[PBE+D3(BJ)] AlB7N8 in Pmm2, under 1 GPa pressure: longest B bond length in the first coordination shell = 1.509 Å, (V − V_0)/V_0 = -3.068 %
[PET-OMat-S+D3(BJ) (machine-learned potential)] ScCl3 in R-3: lowest Γ-point phonon frequency excluding acoustic modes (imaginary reported as negative) = 79.30 cm⁻¹
[PBE] NaTiNBr in R3m: net spin moment = 0.24 Bohr magnetons per atom
[HSE06] Sr3Zr2SnO9 in P4/mmm: calculated minimum direct band gap = 4.961 eV
[MS2] MoP2 in C2/m (remark: doubtful: it includes the strain energy of another functional's geometry): E_f = -0.45 eV per atom
[PBEsol] Ga2AlAs3 in Cm: atomic volume = 23.0 Å³ per atom
[PBEsol] ordered SnS1.5Se0.5 in Imm2, +1.2% strain applied along the [100] axis: atomic volume = 24.0 Å³ per atom
[r2SCAN] Ga2Al2P3As in Amm2: calculated minimum direct band gap = 1.793 eV
[PBEsol] YLuO3 in R3c, -1.5% strain applied along the [11-20] axis: electron effective mass m* = 0.44 m₀
[PET-OMat-S (machine-learned potential)] cubic ZnS: bulk modulus = 69 GPa [lab value: bulk modulus = 77.6 GPa (zincblende)]
[LDA] Mg2CdO3 in C2/m: atomic volume = 10.4 Å³ per atom
[LDA] Te in Pm-3m, under biaxial strain of -2.4% in the (001) plane (remark: doubtful: it includes the strain energy of another functional's geometry): strain energy E_s = -0.738 meV/atom
[MACE-MPA-0 (machine-learned potential)] FeCoB in Ima2: atomic volume = 8.8 Å³ per atom
[PBEsol] CdHgZn3S5 in R3m, under biaxial strain of +0.8% in the (0001) plane: hole effective mass m_h* harmonically averaged over directions = 0.329 m₀, strain energy E_s = 0.831 meV/atom, mean in-plane normal stress in the tension-positive convention = 0.922 GPa
[PBEsol] Li4Mg2SiSn in Cmm2, +2% uniaxial strain along [001]: longest Si bond length in the first coordination shell = 3.494 Å, strain averaged over the two transverse directions = -0.643 %
[PBE] K3Cl2Br in P-3m1, -2% biaxial strain in the (0001) plane: lattice constant a = 5.338 Å, calculated density = 2.474 g/cm^3, mean nearest-neighbor separation = 3.299 Å, shortest Br–X distance (X in the first shell) = 3.374 Å
[LDA] Sr3HfMn2O9 in P4/mmm (remark: not the ground state): density of states N(E) averaged over approximately E_F ± 0.4 eV = 0.387 states/eV per atom, spin polarization near the Fermi level = 80.96 %, highest spin moment of any atom = 2.576 μB
[r2SCAN] Ir2Pt2GeSi3 in Pm, +2% uniaxial strain along [100]: atomic volume = 15.1 Å³ per atom
[PBEsol] NbV3O8 in C2/m: lattice constant a = 9.210 Å, cell length b = 5.763 Å, lattice parameter c = 4.616 Å, calculated density = 5.065 g/cm^3, mean nearest-neighbor separation = 1.937 Å, interaxial angle β in the conventional cell = 90.25 °
[PET-OMAD-S (machine-learned potential)] In3Sn in Cmmm, under biaxial strain of +1.5% in the (010) plane, other dimensions fixed (remark: doubtful: it relaxed to a cell whose proportions differ from the given one's by over 8%; without LO-TO splitting): top zone-centre optical mode = 105 cm⁻¹
[RPBE] AgAl5Te8 in F-43m: atomic volume = 29.8 Å³ per atom
[rSCAN] zinc-blende ZnSe: calculated E_gap = 1.84 eV [lab value: band gap = 2.82 eV (zincblende, direct)]
[LDA] CaPbPt3O8 in R3m, +1.5% strain applied along the [11-20] axis: lattice constant a = 6.245 Å, lattice parameter c = 15.44 Å, calculated density = 9.083 g/cm^3, mean nearest-neighbor separation = 2.062 Å, shortest Pt–X distance (X in the first shell) = 2.007 Å, longest Pt bond length in the first coordination shell = 2.034 Å
[B3LYP] anatase TiO2 in I41/amd, under biaxial strain of +1.6% in the (100) plane, other dimensions fixed: calculated minimum direct band gap = 4.058 eV [lab value: unstrained TiO2 (anatase, I41/amd): smallest direct gap = 3.98 eV (experiment quoted from earlier work)]
[PBEsol] AgLiTa2S6 in Cmmm, under 1.5 GPa pressure: calculated E_gap = 0.00 eV
[LDA] TlBr, sheet, +3.2% biaxial strain in its plane: conduction band minimum below the vacuum level = 2.84 eV
[HSE03] HfZrTi2O8 in C222: calculated minimum direct band gap = 3.464 eV
[PBE] LiCuClBr in R3m: calculated minimum direct band gap = 1.391 eV
[r2SCAN] MnFe2Pt in Pmm2, under biaxial strain of +3% in the (100) plane, other dimensions fixed: density of states N(E) averaged over approximately E_F ± 0.2 eV = 0.640 states/eV per atom, spin polarization near the Fermi level = -54.07 %, highest spin moment of any atom = 3.846 μB
[PET-OMAD-S (machine-learned potential)] HfSiC2 in Cm, sheared by +4.5% between the [010] and [100] axes: strain energy E_s = 5.128 meV/atom, shear stress σ_s = 2.737 GPa
[LDA] MnS in P63/mmc: atomic volume = 13.3 Å³ per atom [lab value: MnS (F-43m): volume = 21.95 Å³/atom (diffraction)]
[HSE06@PBE] Cs2LiInCl6 in R-3m, under biaxial strain of +1.6% in the (0001) plane: calculated E_gap = 4.72 eV